Computed values

With r²SCAN, we obtain for Mg₃Y (Pm-3m) (remark: without LO-TO splitting) a highest phonon wavenumber at q = 0 (without LO–TO splitting) of 232 1/cm.

With GGA-PBEsol, we obtain for hexagonal InGaO₃ (P6₃/mmc) (ε = -2.25% along [11-20], all other strain components zero) (remark: without LO-TO splitting) a highest phonon wavenumber at q = 0 (without LO–TO splitting) of 667 1/cm.

Calculations on Hf₃Cu₂Zn (P4/mmm) with PET-OMat-S (machine-learned potential) (remark: without LO-TO splitting) yield a highest phonon wavenumber at q = 0 (without LO–TO splitting) of 168 1/cm.

Calculations on BaMgTl₃ (I-4m2) with HSE (remark: without LO-TO splitting) yield a highest phonon wavenumber at q = 0 (without LO–TO splitting) of 166 1/cm.

Calculations on RuPt₂ (Immm) with GGA-PBEsol (remark: without LO-TO splitting) yield a highest phonon wavenumber at q = 0 (without LO–TO splitting) of 182 1/cm.

With HSE, we obtain for CaIrSn (P4/nmm) (at a pressure of 3 GPa) (remark: without LO-TO splitting) a highest phonon wavenumber at q = 0 (without LO–TO splitting) of 223 1/cm.

With r²SCAN, we obtain for wulfenite (PbMoO4) (I41/a) (at 6 GPa) (remark: without LO-TO splitting) a highest phonon wavenumber at q = 0 (without LO–TO splitting) of 895 1/cm. As measured, PbMoO4 (tetragonal wulfenite, I41/a) at ambient pressure has a highest zone-centre phonon of 876 cm⁻¹ (powder, Raman spectroscopy).

With PET-OMat-S (machine-learned potential), we obtain for KSbTe₂ (R-3m) (remark: without LO-TO splitting) a highest phonon wavenumber at q = 0 (without LO–TO splitting) of 148 1/cm.